Relaxed structures from a DFT study of interstitial F in CdSe (P63mc)

They can include metastable forms and reference structures, such as a clean host or a free molecule. Learned potentials proposed many of the starting structures, and made any amorphous part.

A periodic cell (Cd24FSe24, charge +1), relaxed in r2SCAN+rVV10 with forces of up to 0.14 eV/Å left:
49
Lattice="8.6326 0 -7.0431 -4.3163 7.476 -7.0431 4.3163 7.476 7.0431" pbc="T T T"
Cd 4.388 4.953 -10.575
Cd 2.219 8.086 -10.154
Se 6.425 8.769 -8.043
Se 4.29 5.001 -7.937
Se 2.11 8.621 -7.675
Cd 6.427 6.295 -7.095
Cd 8.589 9.956 -7.092
Cd 4.312 9.954 -7.032
Cd 8.544 2.498 -6.906
Cd 2.118 6.082 -6.901
F 9.58 2.731 -4.683
Se 4.628 2.651 -4.452
Se 7.089 2.732 -4.494
Se 6.494 6.436 -4.457
Se 8.745 9.973 -4.451
Se 6.454 13.447 -4.502
Se -2.146 6.316 -4.356
Se 4.353 9.937 -4.4
Se 0.181 10.07 -4.412
Se 2.112 6.181 -4.291
Cd 8.527 4.971 -3.592
Cd -1.967 8.842 -3.619
Cd 4.403 5.175 -3.525
Cd 2.224 8.688 -3.494
Cd 6.572 8.866 -3.477
Cd 4.261 12.376 -3.474
Cd -0.059 4.958 -3.42
Cd 2.091 1.178 -3.341
Se 8.592 4.924 -0.954
Se 10.816 8.682 -0.962
Se 4.324 5.013 -0.894
Se 2.137 8.695 -0.854
Se 0.001 12.463 -0.878
Se -0.048 4.961 -0.787
Se 6.493 8.747 -0.845
Se 4.274 12.431 -0.845
Se 2.109 1.263 -0.74
Cd 10.74 6.205 -0.122
Cd 8.692 9.963 -0.097
Cd 4.277 2.554 0.008
Cd 2.143 6.201 0.004
Cd 6.491 6.237 -0.04
Cd 4.292 9.929 -0.001
Cd 2.139 13.674 0.055
Se 2.14 6.134 2.645
Se 6.548 6.295 2.621
Se 4.412 9.975 2.65
Cd 2.229 8.648 3.44
Cd 4.375 5.062 3.532

A periodic cell (Cd48FSe48, charge +1), relaxed in r2SCAN+rVV10:
97
Lattice="0 0 14.0861 12.9489 7.476 0 0 14.9521 0" pbc="T T T"
Cd 6.455 6.228 0.018
Cd 6.464 13.692 0
Se 12.351 10.254 2.49
Se 2.147 6.161 2.629
Se 4.386 9.94 2.613
Se 0.087 9.959 2.636
Se 8.805 10.011 2.598
Se 2.132 13.668 2.623
Se 6.439 13.68 2.647
Se 10.674 13.856 2.597
Se 4.49 17.469 2.63
Se 8.672 17.46 2.613
Se 10.797 21.073 2.622
F 1.217 2.478 2.722
Se 6.457 6.252 2.657
Cd 8.582 4.967 3.518
Cd 2.239 8.667 3.478
Cd 6.592 8.758 3.465
Cd 4.285 12.406 3.512
Cd 8.613 12.495 3.529
Cd 6.603 16.158 3.544
Cd 10.842 16.317 3.539
Cd 4.316 4.979 3.569
Cd 0.007 12.414 3.586
Cd 12.815 12.756 3.57
Cd 10.666 8.464 3.694
Cd 2.715 15.933 3.714
Se 2.163 8.711 6.12
Se 6.48 8.723 6.106
Se 4.305 4.972 6.195
Se 8.606 4.971 6.153
Se 0.001 12.457 6.207
Se 4.29 12.46 6.154
Se 8.625 12.452 6.154
Se 12.938 12.469 6.163
Se 2.17 16.188 6.228
Se 6.467 16.188 6.176
Se 10.783 16.209 6.164
Se 10.772 8.68 6.267
Cd 2.157 6.245 7.039
Cd 6.469 6.245 7.024
Cd 0.013 9.945 7.021
Cd 4.317 9.959 6.995
Cd 8.589 9.973 7.048
Cd 12.94 9.979 7.019
Cd 6.462 13.69 7.029
Cd 10.769 13.718 7.023
Cd 2.156 13.686 7.117
Cd 4.336 17.449 7.1
Cd 8.618 17.44 7.051
Cd 10.76 21.107 7.083
Se 4.314 9.968 9.645
Se 4.299 2.494 9.734
Se 2.163 6.233 9.672
Se 6.468 6.246 9.664
Se 0.016 9.967 9.659
Se 8.597 9.987 9.678
Se 12.944 9.983 9.666
Se 2.152 13.732 9.745
Se 6.461 13.713 9.667
Se 10.764 13.726 9.659
Se 8.616 17.457 9.684
Se 10.778 21.14 9.708
Cd 10.764 8.712 10.448
Cd 2.167 8.723 10.543
Cd 4.321 12.445 10.547
Cd 12.928 12.496 10.501
Cd 10.794 16.225 10.517
Cd 2.131 1.275 10.623
Cd 4.323 5.001 10.558
Cd 8.595 4.987 10.576
Cd 6.453 8.726 10.566
Cd 0.003 12.441 10.57
Cd 8.614 12.481 10.551
Cd 6.474 16.195 10.56
Se 10.69 8.657 13.104
Se 4.306 4.983 13.206
Se 8.589 4.969 13.214
Se 2.132 8.716 13.19
Se 6.43 8.713 13.211
Se 4.294 12.473 13.196
Se 8.621 12.465 13.194
Se 12.924 12.535 13.153
Se 6.442 16.179 13.202
Se 10.776 16.239 13.164
Se 12.937 19.924 13.214
Se 2.084 1.296 13.288
Cd 12.785 10.017 13.838
Cd 8.595 9.962 14.026
Cd 2.137 13.721 14.049
Cd 10.761 13.761 14.038
Cd 4.305 2.501 14.072
Cd 2.159 6.23 14.068
Cd 4.271 9.983 14.052
Cd 8.6 17.426 14.059
Cd 12.931 17.438 14.082
Cd 10.765 21.147 14.051

A periodic cell (Cd24FSe24, atomic moments summing to 0.7 μB), relaxed in r2SCAN+rVV10 with forces of up to 0.12 eV/Å left:
49
Lattice="8.6326 0 -7.0431 -4.3163 7.476 -7.0431 4.3163 7.476 7.0431" pbc="T T T"
Cd 4.351 4.976 -10.507
Cd 1.974 8.382 -10.317
Se 6.419 8.717 -8.03
Se 4.315 4.933 -7.868
Se 2.116 8.637 -7.756
Cd 8.577 9.93 -7.089
Cd 4.303 9.959 -7.063
Cd 2.139 6.116 -6.958
Cd 6.448 6.251 -7.009
Cd 8.675 2.511 -6.872
Se 7.322 2.865 -4.588
Se -2.181 6.306 -4.371
Se 6.48 6.405 -4.379
Se 0.263 10.011 -4.395
Se 4.375 9.999 -4.423
Se 8.69 10.003 -4.443
Se 6.465 13.564 -4.437
Se 4.239 2.46 -4.34
Se 2.169 6.163 -4.331
Cd 8.636 4.93 -3.594
Cd -1.915 8.811 -3.607
Cd -0.041 5 -3.475
Cd 4.414 4.998 -3.544
Cd 2.321 8.654 -3.492
Cd 10.76 8.662 -3.517
Cd 6.539 8.85 -3.477
Cd 4.257 12.452 -3.5
Cd 2.029 1.26 -3.438
Se 8.602 4.95 -0.94
Se 4.314 4.959 -0.891
Se 2.142 8.688 -0.855
Se 10.829 8.701 -0.897
Se -0.029 12.437 -0.879
Se 4.281 12.431 -0.857
Se 2.116 1.214 -0.803
Se -0.038 4.969 -0.842
Se 6.475 8.726 -0.843
Cd 10.743 6.221 -0.059
Cd 4.258 2.494 0.036
Cd 2.145 6.182 -0.012
Cd 6.462 6.214 -0.025
Cd 4.293 9.931 0.019
Cd 8.678 9.894 0.041
Cd 2.123 13.652 0.033
F 1.373 2.861 2.232
Se 2.163 6.188 2.633
Se 6.476 6.289 2.633
Se 4.254 9.993 2.66
Cd 4.342 5.003 3.52

A periodic cell (Cd48FSe48, charge +1), relaxed in r2SCAN+rVV10:
97
Lattice="0 0 14.0861 12.9489 7.476 0 0 14.9521 0" pbc="T T T"
Cd 2.175 6.221 0.037
Cd 0.014 9.971 0
Cd 4.314 9.996 0.008
Cd 2.166 13.728 0.023
Cd 10.798 13.788 0.002
Cd 8.619 17.42 0.015
Cd 12.888 10.017 0.206
F 0.898 2.795 2.414
Se 6.502 6.27 2.627
Se 0.138 9.953 2.645
Se 8.829 10.165 2.558
Se 11.258 10.162 2.589
Se 6.407 13.698 2.609
Se 10.829 13.869 2.641
Se 4.466 17.519 2.612
Se 10.768 20.9 2.596
Se 2.125 6.155 2.677
Se 4.419 10.009 2.666
Se 2.109 13.813 2.673
Se 8.648 17.374 2.66
Cd 2.308 1.377 3.436
Cd 12.862 12.358 3.449
Cd 2.275 8.654 3.509
Cd 8.651 12.694 3.494
Cd 4.338 5.026 3.557
Cd 6.489 8.681 3.603
Cd 0.068 12.395 3.572
Cd 4.248 12.511 3.563
Cd 6.502 16.146 3.568
Cd 10.89 16.328 3.582
Cd 8.535 19.825 3.554
Cd 10.885 8.036 4.024
Se 2.105 1.289 6.07
Se 12.941 12.423 6.093
Se 8.646 12.502 6.131
Se 4.329 5 6.197
Se 8.609 4.979 6.186
Se 2.174 8.711 6.155
Se 6.493 8.755 6.203
Se 0.009 12.478 6.205
Se 4.29 12.479 6.198
Se 6.436 16.19 6.2
Se 10.809 16.241 6.213
Se 10.767 8.632 6.484
Cd 4.261 2.494 7.045
Cd 2.13 6.216 7.021
Cd 10.826 13.722 7.016
Cd 0.022 2.524 7.105
Cd 6.478 6.249 7.092
Cd 0.048 9.975 7.077
Cd 4.296 9.982 7.07
Cd 8.606 10.06 7.084
Cd 6.474 13.695 7.063
Cd 2.152 13.777 7.064
Cd 8.602 17.432 7.054
Cd 10.772 21.019 7.222
Se 0.003 2.503 9.731
Se 4.27 2.481 9.694
Se 2.114 6.215 9.672
Se 6.47 6.256 9.724
Se 0.037 9.974 9.716
Se 4.3 9.966 9.71
Se 8.624 10.004 9.721
Se 6.468 13.679 9.701
Se 10.825 13.72 9.667
Se 2.15 13.775 9.71
Se 8.613 17.432 9.692
Se 10.784 21.119 9.824
Cd 4.29 4.991 10.518
Cd 10.779 8.708 10.516
Cd 6.443 16.183 10.523
Cd 10.799 16.218 10.53
Cd 2.166 8.684 10.599
Cd 6.468 8.753 10.597
Cd 0.056 12.448 10.615
Cd 4.282 12.466 10.551
Cd 8.668 12.51 10.573
Cd 12.932 12.455 10.641
Cd 8.578 19.896 10.615
Cd 2.131 1.281 10.699
Se 4.308 5.004 13.171
Se 2.176 8.711 13.243
Se 10.836 8.724 13.168
Se 6.481 8.753 13.246
Se 4.296 12.475 13.206
Se 8.653 12.516 13.214
Se 6.465 16.209 13.173
Se 10.797 16.253 13.177
Se 2.094 1.303 13.348
Se 8.608 4.969 13.252
Se 0.017 12.472 13.254
Se 12.94 12.463 13.293
Cd 8.681 9.992 13.946
Cd 6.454 6.243 14.049
Cd 10.776 6.254 14.019
Cd 6.46 13.725 14.04
Cd 4.331 2.52 14.054

A periodic cell (Cd24FSe24, charge +1), relaxed in HSE06 with forces of up to 0.13 eV/Å left:
49
Lattice="8.6326 0 -7.0431 -4.3163 7.476 -7.0431 4.3163 7.476 7.0431" pbc="T T T"
Cd 2.213 8.087 -10.152
Se 6.428 8.772 -8.039
Se 4.291 5.005 -7.933
Se 2.117 8.616 -7.682
Cd 6.43 6.3 -7.092
Cd 8.595 9.959 -7.095
Cd -2.173 6.201 -6.991
Cd 4.312 9.959 -7.029
Cd 8.547 2.502 -6.907
Cd 2.118 6.082 -6.898
F 9.571 2.723 -4.681
Se 4.641 2.675 -4.476
Se 7.068 2.723 -4.493
Se 6.491 6.42 -4.456
Se 6.458 13.454 -4.491
Se -2.15 6.312 -4.358
Se 4.352 9.934 -4.395
Se 8.74 9.966 -4.449
Se 0.178 10.061 -4.412
Se 2.116 6.18 -4.291
Cd 8.529 4.967 -3.593
Cd -1.973 8.842 -3.619
Cd 4.399 5.179 -3.518
Cd 2.225 8.684 -3.495
Cd 6.57 8.855 -3.481
Cd 4.262 12.374 -3.477
Cd 8.705 12.42 -3.53
Cd -0.059 4.961 -3.421
Cd 2.078 1.172 -3.34
Se 8.592 4.929 -0.952
Se 10.813 8.682 -0.952
Se 4.329 5.012 -0.889
Se 2.143 8.695 -0.856
Se 0.005 12.467 -0.882
Se -0.048 4.968 -0.79
Se 6.495 8.749 -0.849
Se 4.278 12.431 -0.85
Se 2.118 1.269 -0.744
Cd 10.743 6.206 -0.118
Cd 8.692 9.969 -0.109
Cd 4.287 2.554 0.01
Cd 2.146 6.202 0.001
Cd 6.494 6.241 -0.036
Cd 4.297 9.931 -0.001
Se 2.138 6.143 2.64
Se 6.541 6.291 2.629
Se 4.407 9.974 2.654
Cd 2.225 8.649 3.446
Cd 4.367 5.052 3.527

A periodic cell (Cd24FSe24, charge +1), relaxed in DD-RSH-CAM with forces of up to 0.17 eV/Å left:
49
Lattice="8.6326 0 -7.0431 -4.3163 7.476 -7.0431 4.3163 7.476 7.0431" pbc="T T T"
Cd 2.211 8.083 -10.149
Se 6.425 8.773 -8.047
Se 4.291 5.007 -7.933
Se 2.116 8.617 -7.678
Cd 6.432 6.303 -7.093
Cd 8.592 9.958 -7.097
Cd -2.173 6.203 -6.99
Cd 4.311 9.96 -7.029
Cd 8.55 2.5 -6.896
Cd 2.117 6.082 -6.895
F 9.555 2.721 -4.679
Se 4.655 2.671 -4.474
Se 7.059 2.721 -4.493
Se 6.497 6.42 -4.456
Se 8.742 9.964 -4.45
Se 6.458 13.45 -4.494
Se -2.153 6.321 -4.355
Se 4.353 9.932 -4.395
Se 0.173 10.059 -4.41
Se 2.115 6.176 -4.287
Cd 8.533 4.958 -3.6
Cd -1.991 8.856 -3.629
Cd 4.403 5.179 -3.517
Cd 2.223 8.683 -3.496
Cd 6.572 8.855 -3.48
Cd 4.26 12.373 -3.479
Cd 8.706 12.419 -3.532
Cd -0.063 4.962 -3.42
Cd 2.092 1.18 -3.342
Se 8.592 4.929 -0.958
Se 10.82 8.684 -0.953
Se 4.33 5.011 -0.889
Se 2.141 8.694 -0.855
Se 4.278 12.433 -0.85
Se 0.005 12.467 -0.882
Se -0.048 4.963 -0.787
Se 6.497 8.749 -0.846
Se 2.117 1.27 -0.744
Cd 10.743 6.206 -0.121
Cd 8.697 9.969 -0.111
Cd 4.286 2.554 0.012
Cd 2.145 6.201 0.001
Cd 6.495 6.24 -0.035
Cd 4.296 9.932 0
Se 2.137 6.142 2.641
Se 6.542 6.295 2.629
Se 4.412 9.975 2.655
Cd 2.229 8.649 3.445
Cd 4.367 5.052 3.526
